We ran WC on Ni2PtCoFe4 (P4/mmm) and found that its magnetic moment per atom is 1.65 μB per atom.
When AlYN2 (P4/mmm) (pressurized to 3 GPa) is calculated with GGA-PBE, the VRH shear modulus G is 137.1 GPa, the aggregate Young's modulus Y (VRH) is 330.1 GPa, the C11 is 372.9 GPa, the C12 is 75.39 GPa and the C13 is 103.9 GPa.
When Cd3MgSe3Te (P3m1) is calculated with GGA-PBEsol, the unit-cell edge length a is 4.364 Å, the lattice parameter c is 14.24 Å, the theoretical density is 5.135 g cm⁻³, the mean distance to the closest neighbouring atom is 2.636 Å, the minimum first-shell distance around Te is 2.733 Å and the first-shell Te bond distance (max.) is 2.804 Å.
We ran LDA on epsilon-InSe (P-6m2) (remark: doubtful: the gap is so narrow that the bands may be crossed or inverted) and found that its calculated VBM–CBM gap is 0.13 eV. In experiments on InSe (P-6m2), the band gap is 1.31 eV (4 K, near-band-edge photoluminescence peak).
We ran LDA on IrHf2VO8 (Cmm2) and found that its calculated VBM–CBM gap is 0.00 eV.
We ran PET-MAD-S 1.6+D3(BJ) (machine-learned potential) on trigonal Te (+1.5% biaxial strain in (11-20), no Poisson relaxation) and found that its lowest ω_opt(Γ) (< 0 if imaginary) is 82.74 cm⁻¹.
We ran PET-OMat-S (machine-learned potential) on In3P2As (Imm2) and found that its VRH shear modulus G is 29.41 GPa, its aggregate Young's modulus Y (VRH) is 74.70 GPa, its polycrystalline Poisson's ratio ν (Hill average) is 0.270, its hardness (Vickers, empirical estimate) is 4.441 GPa, its polycrystalline longitudinal sound velocity is 4.387 km s⁻¹ and its transverse acoustic velocity v_T in polycrystalline form is 2.463 km s⁻¹.
We ran GGA-PBE on In2Sc3N5 (I4/mmm) (under biaxial strain of +0.5% in the (001) plane) and found that its mean atomic volume is 12.2 Å³/atom.
When Ag2Mg (Immm) (-2.25% axial strain along [001] at fixed cross-section) is calculated with EAM (force field) (remark: doubtful: it relaxed to a cell whose proportions differ from the given one's by over 8%; without LO-TO splitting), the ω_max(Γ) is 284 cm⁻¹.
We ran MACE-MPA-0 (machine-learned potential) on Co3Pt3Cu2 (R3m) and found that its VRH shear modulus G is 80.51 GPa, its aggregate Young's modulus Y (VRH) is 213.0 GPa, its C11 is 356.3 GPa, its C12 is 154.6 GPa, its C13 is 122.5 GPa and its C33 is 302.2 GPa.
We ran MACE-MPA-0 (machine-learned potential) on Ni2CoFe (Pmm2) (under biaxial strain of -2.4% in the (100) plane) and found that its elastic strain energy is 11.26 meV atom⁻¹ and its mean biaxial stress (tension positive) is -7.208 GPa.
When Tl2ZnLa2Li (P-6m2) is calculated with GGA-PBE, the formation enthalpy is -0.32 eV per atom.